DFT results

## LaNbB4 (P6/mmm)
PET-OMat-S (machine-learned potential) results
volume per atom: 11.3 Å3/atom

## GeCl2Br2 (C2/c)
MVS results
calculated lowest direct bandgap: 4.627 eV

## Cs2BeSi (Cmcm)
PET-OMat-S (machine-learned potential) results
volume per atom: 36.4 Å3/atom

## Ge2S2SeTe (Pm), +1.5% biaxial strain in the (100) plane
r2SCAN+D3(BJ) results
lattice parameter a: 6.233 angstrom
unit-cell edge length b: 3.461 angstrom
lattice parameter c: 6.477 angstrom
density: 4.943 g/cm³
mean nearest-neighbor separation: 2.465 angstrom
smallest first-neighbour distance of germanium: 2.367 angstrom

## Eu3ScPt4 (P4/mmm)
PET-OMat-S (machine-learned potential) results
volume per atom: 21.8 Å3/atom

## TiMo2Se2Te4 (P3m1)
rVV10 results
heat of formation: -0.43 eV atom⁻¹

## Ge2ZrSnO6 (P4/mmm)
MACE-MPA-0 (machine-learned potential) results
remark: without LO-TO splitting
highest phonon wavenumber at q = 0 (without LO–TO splitting): 779 1/cm

## hexagonal lanthanum sesquioxide
DFT (PBEsol) results
remark: doubtful
electron effective mass m*: 1.28 mₑ

## Ru3Cu2Si5 (R-3m)
PET-OMat-S (machine-learned potential) results
lowest zone-center optical phonon frequency (negative if imaginary): -70.27 1/cm

## CdCu8 (I4/mmm)
DFT (PBEsol) results
heat of formation: 0.04 eV atom⁻¹

## Mg2Zn3Te5 (Imm2)
DFT (PBEsol) results
volume per atom: 30.0 Å3/atom

## IrPtCu3Al5 (P4mm)
MACE-MPA-0 (machine-learned potential) results
heat of formation: -0.48 eV atom⁻¹

## γ-molybdenum monocarbide, +2% uniaxial strain along [1-100]
DFT (PBEsol) results
calculated energy band gap: 0.00 eV
expt.: unstrained MoC (NaCl type, Fm-3m): band gap = 0 eV (a metal, no gap)

## Pb3S2Te (C2/c)
DFT (r2SCAN) results
volume per atom: 29.4 Å3/atom

## elemental bromine (Br) (C2/m)
r2SCAN+rVV10 results
volume per atom: 32.7 Å3/atom
expt.: Br (Cmce): volume = 32.57 Å³/atom (123 K, diffraction)

## Lu3Cu3SeS5 (P31m), +1.5% shear strain between [1-100] and [11-20]
r2SCAN+D4 results
m_h* (harmonic average over directions): 0.528 mₑ
E_strain: 0.658 meV atom⁻¹
shear stress: 0.716 GPa